Compound & Space group & System & Theory & Remark & Net magnetic moment [μB/atom] & lab value \\
\hline
WCo$_2$Ag & P4/mmm, No. 123 & on the lattice of TaCo2Ag & DFT-LDA & - & 0.0 & - \\
half-Heusler ZrCoSb & - & on the lattice of ZrCoBi & DFT-LDA & - & 0.0 & - \\
TiGa$_2$ & P6/mmm, No. 191 & - & GGA-PBE & - & 0.1 & - \\
CoGa & Pm$\bar{3}$m, No. 221 & on the lattice of RuGa & GGA-PBE & - & 0.1 & - \\
L10 TiGa & - & on the lattice of TiAl & GGA-PBEsol & - & 0.0 & - \\
NiSe & P6$_3$/mmc, No. 194 & on the lattice of NiS & r²SCAN & - & 0.0 & - \\
CoPtAgAl$_3$ & P4mm, No. 99 & on the lattice of CoPtNiAl3 & GGA-PBEsol & - & 0.1 & - \\
D022 VPt$_3$ & I4/mmm, No. 139 & - & r²SCAN & - & 0.3 & saturation moment per atom 0.025 μB (4.2 K, high-field magnetization to 150 kOe) \\
Hf$_3$VN$_4$ & Pm$\bar{3}$m, No. 221 & - & HSE & not the ground state & 0.3 & - \\
NiAl & P4/mmm, No. 123 & on the lattice of NiZn & GGA-PBEsol & - & 0.0 & - \\